First-principles data

TlScF6 [R-3] by SevenNet-0 (machine-learned potential) => Voigt–Reuss–Hill shear modulus 24.24 GPa, E_VRH 56.77 GPa, elastic modulus C11 54.52 GPa, elastic modulus C12 2.78 GPa, elastic modulus C13 23.75 GPa, elastic modulus C33 56.13 GPa
ZrPt3 [I4/mmm], on the lattice of ZrAl3 by SevenNet-0 (machine-learned potential) => Voigt–Reuss–Hill shear modulus 35.05 GPa, E_VRH 98.46 GPa, elastic modulus C11 238.9 GPa, elastic modulus C12 212.9 GPa, elastic modulus C13 120.0 GPa, elastic modulus C33 204.1 GPa
Ti2V6SiGe3 [C2, #5] by MACE-MPA-0 (machine-learned potential) => Voigt–Reuss–Hill shear modulus 79.02 GPa, E_VRH 201.6 GPa, Poisson's ratio ν_H in the Hill approximation 0.275, aggregate compressional wave velocity V_P 6.409 km s⁻¹, transverse elastic wave velocity in the polycrystal 3.568 km s⁻¹, θ_D from elastic constants 485.9 K
Cu5FCl4 [I4/mmm] by GFN1-xTB (tight binding) => Voigt–Reuss–Hill shear modulus 7.71 GPa, E_VRH 22.31 GPa, elastic modulus C11 90.49 GPa, elastic modulus C12 57.44 GPa, elastic modulus C13 53.50 GPa
Mn2Pt3 [I4/mmm, #139] by MACE-MPA-0 (machine-learned potential) (remark: not the ground state) => Voigt–Reuss–Hill shear modulus 68.23 GPa, E_VRH 181.9 GPa, elastic modulus C11 264.4 GPa, elastic modulus C12 108.5 GPa, elastic modulus C13 158.8 GPa, elastic modulus C33 266.3 GPa
Ge4SSe3 [Cmmm, #65] by PET-OMat-S (machine-learned potential) => Voigt–Reuss–Hill shear modulus 33.13 GPa, E_VRH 82.48 GPa, Poisson's ratio ν_H in the Hill approximation 0.245, aggregate compressional wave velocity V_P 4.319 km s⁻¹, transverse elastic wave velocity in the polycrystal 2.510 km s⁻¹, θ_D from elastic constants 295.5 K
Ga2Al2NP3 [P3m1, #156] by SevenNet-0 (machine-learned potential) => Voigt–Reuss–Hill shear modulus 29.63 GPa, E_VRH 80.13 GPa, elastic modulus C11 121.5 GPa, elastic modulus C12 78.04 GPa, elastic modulus C13 66.56 GPa, elastic modulus C33 150.3 GPa
Ba3LaTa4Ir4 [I4mm, #107] by PET-MAD-S 1.6 (machine-learned potential) => Voigt–Reuss–Hill shear modulus 25.42 GPa, E_VRH 63.34 GPa, elastic modulus C11 136.8 GPa, elastic modulus C12 57.82 GPa, elastic modulus C13 17.68 GPa, elastic modulus C33 30.41 GPa
AlSb [F-43m] by PET-OMat-S (machine-learned potential) => Voigt–Reuss–Hill shear modulus 28.39 GPa, E_VRH 71.44 GPa, elastic modulus C11 75.28 GPa, elastic modulus C12 36.27 GPa, elastic modulus C44 36.51 GPa, Poisson's ratio ν_H in the Hill approximation 0.258 [experimental value: shear modulus = 31.1 GPa (zincblende, isotropic polycrystal average), Young's modulus = 79.4 GPa (zincblende, isotropic polycrystal average), C11 = 87.7 GPa (single crystal, 300 K), C12 = 44.27 GPa (single crystal, 300 K), C44 = 40.76 GPa, Poisson's ratio = 0.268 (isotropic average of measured elastic constants)]
Ti3VCo4 [P4/mmm, #123] by MACE-MPA-0 (machine-learned potential) => Voigt–Reuss–Hill shear modulus 31.19 GPa, E_VRH 87.96 GPa, elastic modulus C11 181.8 GPa, elastic modulus C12 166.4 GPa, elastic modulus C13 149.9 GPa, elastic modulus C33 178.1 GPa
Fe3CoPt4Ni4 [Pmm2, #25] by PET-OMat-S (machine-learned potential) => Voigt–Reuss–Hill shear modulus 97.53 GPa, E_VRH 225.8 GPa, Poisson's ratio ν_H in the Hill approximation 0.158, aggregate compressional wave velocity V_P 4.234 km s⁻¹, transverse elastic wave velocity in the polycrystal 2.700 km s⁻¹, θ_D from elastic constants 377.3 K
LaGaB2O6 [R-3, #148], on the lattice of YGaB2O6 by SevenNet-0 (machine-learned potential) => Voigt–Reuss–Hill shear modulus 55.88 GPa, E_VRH 151.8 GPa, elastic modulus C11 334.5 GPa, elastic modulus C12 160.9 GPa, elastic modulus C13 134.3 GPa, elastic modulus C33 179.1 GPa
μ-Ta7Ni6 by EAM (force field) => Voigt–Reuss–Hill shear modulus 40.77 GPa, E_VRH 112.1 GPa, elastic modulus C11 233.3 GPa, elastic modulus C12 123.3 GPa, elastic modulus C13 96.83 GPa, elastic modulus C33 245.5 GPa
MgZnPI [Pmm2, #25] by MACE-MPA-0 (machine-learned potential) => Voigt–Reuss–Hill shear modulus 12.24 GPa, E_VRH 32.54 GPa, Poisson's ratio ν_H in the Hill approximation 0.329, aggregate compressional wave velocity V_P 3.660 km s⁻¹, transverse elastic wave velocity in the polycrystal 1.848 km s⁻¹, θ_D from elastic constants 201.5 K
InGa3P2Sb2 [Cmm2, #35] by DFT (PBEsol) => Voigt–Reuss–Hill shear modulus 33.36 GPa, E_VRH 84.52 GPa, Poisson's ratio ν_H in the Hill approximation 0.267, Vickers hardness H_V from an empirical formula 5.038 GPa, aggregate compressional wave velocity V_P 4.521 km s⁻¹, transverse elastic wave velocity in the polycrystal 2.550 km s⁻¹
Hf4MoWPb2 [P4/mmm, #123] by MACE-MPA-0 (machine-learned potential) (remark: doubtful: it relaxed to a cell whose proportions differ from the given one's by over 8%) => Voigt–Reuss–Hill shear modulus 39.66 GPa, E_VRH 106.1 GPa, elastic modulus C11 203.9 GPa, elastic modulus C12 109.3 GPa, elastic modulus C13 97.44 GPa, elastic modulus C33 94.80 GPa
AgSbF4 [P4/mmm, #123] by PET-MAD-S 1.6+D3(BJ) (machine-learned potential) => Voigt–Reuss–Hill shear modulus 32.97 GPa, E_VRH 87.89 GPa, elastic modulus C11 159.8 GPa, elastic modulus C12 68.44 GPa, elastic modulus C13 55.92 GPa, elastic modulus C33 120.4 GPa
InAlB2N4 [I-42m, #121] by DFT (PBEsol) => Voigt–Reuss–Hill shear modulus 142.0 GPa, E_VRH 356.1 GPa, elastic modulus C11 354.6 GPa, elastic modulus C12 177.2 GPa, elastic modulus C13 166.0 GPa
ScTaMn4 [P4/mmm, #123] by PET-OMat-S (machine-learned potential) => Voigt–Reuss–Hill shear modulus 69.82 GPa, E_VRH 169.5 GPa, elastic modulus C11 229.8 GPa, elastic modulus C12 69.66 GPa, elastic modulus C13 56.76 GPa, elastic modulus C33 115.7 GPa
ilmenite-type MgSnO3 [R-3] by DFT (r2SCAN) => Voigt–Reuss–Hill shear modulus 85.87 GPa, E_VRH 219.0 GPa, elastic modulus C11 310.4 GPa, elastic modulus C12 130.0 GPa, elastic modulus C13 86.98 GPa
In4Al3Sb4As3 [Imm2, #44] by PET-OMat-S (machine-learned potential) => Voigt–Reuss–Hill shear modulus 24.15 GPa, E_VRH 61.81 GPa, Poisson's ratio ν_H in the Hill approximation 0.280, Vickers hardness H_V from an empirical formula 3.646 GPa, aggregate compressional wave velocity V_P 4.045 km s⁻¹, transverse elastic wave velocity in the polycrystal 2.237 km s⁻¹
La2Y2O4I3Br [I4mm, #107] by MACE-MPA-0+D3(BJ) (machine-learned potential) => Voigt–Reuss–Hill shear modulus 24.67 GPa, E_VRH 59.50 GPa, elastic modulus C11 121.2 GPa, elastic modulus C12 31.53 GPa, elastic modulus C13 18.21 GPa, elastic modulus C33 23.25 GPa
Ti5WFe4 [P4/mmm, #123], at 4 GPa by MACE-MPA-0 (machine-learned potential) => Voigt–Reuss–Hill shear modulus 80.74 GPa, E_VRH 214.1 GPa, elastic modulus C11 313.6 GPa, elastic modulus C12 135.3 GPa, elastic modulus C13 148.6 GPa, elastic modulus C33 353.7 GPa
WPt4Ir3 [I4/mmm] by PET-OMat-S (machine-learned potential) => Voigt–Reuss–Hill shear modulus 116.0 GPa, E_VRH 306.2 GPa, elastic modulus C11 430.9 GPa, elastic modulus C12 209.2 GPa, elastic modulus C13 232.5 GPa, elastic modulus C33 350.9 GPa
Ni5Co2SiGe3 [P3m1, #156] by MACE-MPA-0 (machine-learned potential) => Voigt–Reuss–Hill shear modulus 39.79 GPa, E_VRH 110.3 GPa, elastic modulus C11 263.5 GPa, elastic modulus C12 172.6 GPa, elastic modulus C13 98.59 GPa, elastic modulus C33 220.0 GPa
ZnCoO2 [Pmmm, #47] by PET-OMat-S (machine-learned potential) (remark: doubtful) => Voigt–Reuss–Hill shear modulus 62.63 GPa, E_VRH 166.6 GPa, largest normal-mode wavenumber at the simulation cell's Brillouin-zone center 490.0 cm-1, Poisson's ratio ν_H in the Hill approximation 0.330, aggregate compressional wave velocity V_P 6.181 km s⁻¹, transverse elastic wave velocity in the polycrystal 3.117 km s⁻¹
CaBi2HfO6 [R3] by DFT (PBEsol) => Voigt–Reuss–Hill shear modulus 34.63 GPa, E_VRH 92.97 GPa, elastic modulus C11 176.1 GPa, elastic modulus C12 119.0 GPa, elastic modulus C13 58.04 GPa
Re3TiS4Te4 [R3m] by MACE-MPA-0 (machine-learned potential) => Voigt–Reuss–Hill shear modulus 27.51 GPa, E_VRH 72.55 GPa, elastic modulus C11 116.5 GPa, elastic modulus C12 52.41 GPa, elastic modulus C13 42.88 GPa, elastic modulus C33 95.60 GPa
AgSeO3 [P21/m] by DFT (r2SCAN) => Voigt–Reuss–Hill shear modulus 36.77 GPa, E_VRH 95.64 GPa, Poisson's ratio ν_H in the Hill approximation 0.301, aggregate compressional wave velocity V_P 4.530 km s⁻¹, transverse elastic wave velocity in the polycrystal 2.418 km s⁻¹
Hf4AlC2As [P-6m2] by PET-OMat-S (machine-learned potential) => Voigt–Reuss–Hill shear modulus 95.78 GPa, E_VRH 236.5 GPa, elastic modulus C11 260.2 GPa, elastic modulus C12 81.33 GPa, elastic modulus C13 94.86 GPa, elastic modulus C33 274.3 GPa
Mg3HgZn3S7 [R3m, #160] by PET-OMat-S (machine-learned potential) => Voigt–Reuss–Hill shear modulus 22.92 GPa, E_VRH 60.82 GPa, elastic modulus C11 94.01 GPa, elastic modulus C12 41.20 GPa, elastic modulus C13 37.43 GPa, elastic modulus C33 106.2 GPa
KLaCl4 [P4/mmm, #123], on the lattice of KLaBr4 by PET-MAD-S 1.6 (machine-learned potential) => Voigt–Reuss–Hill shear modulus 7.01 GPa, E_VRH 17.86 GPa, elastic modulus C11 34.80 GPa, elastic modulus C12 19.42 GPa, elastic modulus C13 -0.47 GPa, elastic modulus C33 22.52 GPa